First-principles data

HSE06@PBE predicts that Cd2SeTe [P-4m2] has a calculated widest DOS gap near the Fermi level E<sub>F</sub> of 1.135 eV and a calculated energy gap between occupied and unoccupied states of 1.135 eV.
LDA gives Ge2Bi2STe4 [R3m] a calculated widest DOS gap near the Fermi level E<sub>F</sub> of 0.454 eV and a calculated energy gap between occupied and unoccupied states of 0.454 eV.
r2SCAN+SOC predicts that dicalcium stannate [No. 55] has a calculated widest DOS gap near the Fermi level E<sub>F</sub> of 3.521 eV and a calculated energy gap between occupied and unoccupied states of 3.521 eV. Experiment gives it a band gap of 5.05 eV.
HSE06 gives V<sub>O</sub><sup>0</sup> (next to 1 Ge and 2 Ti) in TiGeO<sub>4</sub> [No. 18] (supercell of 24 atoms) a calculated widest DOS gap near the Fermi level E<sub>F</sub> of 2.587 eV and a calculated energy gap between occupied and unoccupied states of 2.587 eV.
HSE06 gives indium digermanate [No. 227] a calculated widest DOS gap near the Fermi level E<sub>F</sub> of 3.155 eV and a calculated energy gap between occupied and unoccupied states of 3.155 eV. Experiment gives In2Ge2O7 (C2/m) a band gap of 4.43 eV.
WC predicts that MgAl2O4 [I41/amd] has a calculated widest DOS gap near the Fermi level E<sub>F</sub> of 5.316 eV and a calculated energy gap between occupied and unoccupied states of 5.316 eV.
SCAN+rVV10 gives V<sub>Lu</sub><sup>0</sup> in KLuO<sub>2</sub> [No. 194] (supercell of 32 atoms) a calculated widest DOS gap near the Fermi level E<sub>F</sub> of 3.857 eV and a calculated energy gap between occupied and unoccupied states of 0.000 eV.
rVV10 gives ordered GaTe<sub>0.125</sub>Se<sub>0.375</sub>S<sub>0.5</sub> [No. 1] a calculated widest DOS gap near the Fermi level E<sub>F</sub> of 0.641 eV and a calculated energy gap between occupied and unoccupied states of 0.641 eV.
r²SCAN predicts that CdZnSiO<sub>4</sub> [No. 8] has a calculated widest DOS gap near the Fermi level E<sub>F</sub> of 1.835 eV and a calculated energy gap between occupied and unoccupied states of 1.835 eV.
LC-ωPBE gives Cs<sub>2</sub>MoCl<sub>4</sub>I<sub>2</sub> [No. 139] (remark: doubtful) a calculated widest DOS gap near the Fermi level E<sub>F</sub> of 6.777 eV.
HSE06 gives Ga<sub>4</sub>Al<sub>2</sub>P<sub>5</sub>As [No. 156] a calculated widest DOS gap near the Fermi level E<sub>F</sub> of 2.041 eV and a calculated energy gap between occupied and unoccupied states of 2.041 eV.
r²SCAN gives Ga<sub>Mg</sub> (6-fold site) in Mg<sub>2</sub>Mo<sub>3</sub>O<sub>8</sub> [No. 186] (1 out of 4) (remark: doubtful: this method may have relaxed the cell to another structure than the given one) a calculated widest DOS gap near the Fermi level E<sub>F</sub> of 0.797 eV and a calculated energy gap between occupied and unoccupied states of 0.000 eV.
r2SCAN+D3(BJ) predicts that MoGaO<sub>4</sub> [No. 109] has a calculated widest DOS gap near the Fermi level E<sub>F</sub> of 0.782 eV and a calculated energy gap between occupied and unoccupied states of 0.782 eV.
HSE06 predicts that Ru<sub>W</sub> in tetragonal barium tungsten oxide (10% Ru doping) has a calculated widest DOS gap near the Fermi level E<sub>F</sub> of 2.678 eV, a calculated energy gap between occupied and unoccupied states of 2.678 eV, a net spin magnetization integrated over the cell of 2 μ_B and a largest local spin magnetic moment μ<sub>spin</sub> of 0.950 μ_B.
HSE12s predicts that Sn<sub>Se</sub><sup>0</sup> (next to 3 Pb and 3 Sn) in Pb<sub>2</sub>SnS<sub>2</sub>Se [No. 1] (supercell of 36 atoms) has a calculated widest DOS gap near the Fermi level E<sub>F</sub> of 0.534 eV and a calculated energy gap between occupied and unoccupied states of 0.534 eV.
mBJ gives monoclinic HfO2 [P21/c] a calculated widest DOS gap near the Fermi level E<sub>F</sub> of 5.662 eV and a calculated energy gap between occupied and unoccupied states of 5.662 eV. Measurements on it find a band gap of 6.0 eV (monoclinic, approximate).
PBEsol predicts that I<sub>Se</sub> (next to 2 Mg) in BaCa<sub>2</sub>MgSe<sub>4</sub> [No. 63] (6.25% I doping) has a calculated widest DOS gap near the Fermi level E<sub>F</sub> of 1.770 eV and a calculated energy gap between occupied and unoccupied states of 0.000 eV.
r2SCAN+rVV10 predicts that Tl<sub>2</sub>PbZrS<sub>4</sub> [No. 15] has a calculated widest DOS gap near the Fermi level E<sub>F</sub> of 1.113 eV and a calculated energy gap between occupied and unoccupied states of 1.113 eV.
HSE06 gives Na<sub>i</sub><sup>0</sup> in KNa<sub>2</sub>Ag<sub>3</sub>P<sub>2</sub> [No. 166] (supercell of 32 atoms) a calculated widest DOS gap near the Fermi level E<sub>F</sub> of 1.077 eV and a calculated energy gap between occupied and unoccupied states of 0.000 eV.
LDA predicts that cadmium monosulfide [No. 160] has a calculated widest DOS gap near the Fermi level E<sub>F</sub> of 1.178 eV and a calculated energy gap between occupied and unoccupied states of 1.178 eV. When CdS (P63mc) is measured, the band gap is 2.42 eV (bulk).
GW (G0W0@r2SCAN) predicts that delta-TaNO has a calculated widest DOS gap near the Fermi level E<sub>F</sub> of 2.448 eV and a calculated energy gap between occupied and unoccupied states of 2.448 eV. When TaNO (phase not stated) is measured, the band gap is 2.4 eV (n-type).
WC predicts that Rb<sub>Ba</sub> in Ba<sub>3</sub>W<sub>2</sub>O<sub>9</sub> [No. 167] (1 out of 6) has a calculated widest DOS gap near the Fermi level E<sub>F</sub> of 3.357 eV and a calculated energy gap between occupied and unoccupied states of 0.263 eV.
HSE06 predicts that V<sub>Cs</sub><sup>0</sup> in CsLiMgS<sub>2</sub> [No. 12] (supercell of 30 atoms) has a calculated widest DOS gap near the Fermi level E<sub>F</sub> of 4.042 eV, a calculated energy gap between occupied and unoccupied states of 0.097 eV, a net spin magnetization integrated over the cell of 1 μ_B and a largest local spin magnetic moment μ<sub>spin</sub> of 0.142 μ_B.
HSE06 predicts that RbAg<sub>3</sub>Se<sub>2</sub> [No. 164] has a calculated widest DOS gap near the Fermi level E<sub>F</sub> of 2.570 eV and a calculated energy gap between occupied and unoccupied states of 2.570 eV.
PBE0-1/3 gives a neutral Te vacancy in CdZn2STe2 [C222] (24-atom cell) a calculated widest DOS gap near the Fermi level E<sub>F</sub> of 2.065 eV and a calculated energy gap between occupied and unoccupied states of 2.065 eV.
HSE06 predicts that Co substituting for Al in AlPS3Se [P1] (1 in 6) (remark: doubtful) has a calculated widest DOS gap near the Fermi level E<sub>F</sub> of 1.040 eV.
HSE06 gives ordered BaZr<sub>0.5</sub>Ti<sub>0.5</sub>O<sub>3</sub> [No. 225] a calculated widest DOS gap near the Fermi level E<sub>F</sub> of 3.909 eV and a calculated energy gap between occupied and unoccupied states of 3.909 eV. Experiment gives BaZr0.5Ti0.5O3 (alloy, Pm-3m) a band gap of 3.3 eV (diffuse reflectance).
PBEsol predicts that As<sub>Ge</sub> in ordered Ge<sub>0.2</sub>Si<sub>0.8</sub> [No. 88] (1 out of 8) has a calculated widest DOS gap near the Fermi level E<sub>F</sub> of 0.431 eV and a calculated energy gap between occupied and unoccupied states of 0.000 eV. When Ge0.2Si0.8 (alloy, amorphous) is measured, the optical gap is 1.62 eV (film, hydrogenated (a-Si1-xGex:H), glow discharge).
MS0 gives V<sub>Ti</sub><sup>0</sup> in titanium disulphide [No. 87] (supercell of 36 atoms) a calculated widest DOS gap near the Fermi level E<sub>F</sub> of 1.021 eV and a calculated energy gap between occupied and unoccupied states of 1.021 eV. As measured, undoped TiS2 (C6 (CdI2 type), P-3m1) has an optical gap of 0.7 eV (298 K, near-stoichiometric, slightly Ti-rich).
PBEsol predicts that Br<sub>S</sub> (site 3 of 3) in a sheet of chlorothiodithiazyl chloride (1 out of 15) (remark: doubtful) has a calculated widest DOS gap near the Fermi level E<sub>F</sub> of 0.648 eV.
HSE06 predicts that cobalt phosphosulphide [No. 31] has a calculated widest DOS gap near the Fermi level E<sub>F</sub> of 1.137 eV and a calculated energy gap between occupied and unoccupied states of 1.137 eV. In the lab, CoPS (pyrite-type derivative, tetragonal) shows a band gap of 0.4 eV (298 K).
r2SCAN0 gives Y<sub>2</sub>V<sub>2</sub>O<sub>7</sub> [No. 12] a calculated widest DOS gap near the Fermi level E<sub>F</sub> of 2.462 eV, a calculated energy gap between occupied and unoccupied states of 1.879 eV and a largest local spin magnetic moment μ<sub>spin</sub> of 0.907 μ_B.